How well do first-principles methods describe Ba4Ga2O7 (P21/c)?

Volume. Calculations give 17.75 Å³/atom with hybrid DFT (HSE06), 17.49 Å³/atom with DFT (r2SCAN) and 17.12 Å³/atom with r2SCAN+rVV10. In the lab it is 17.47 Å³/atom (diffraction).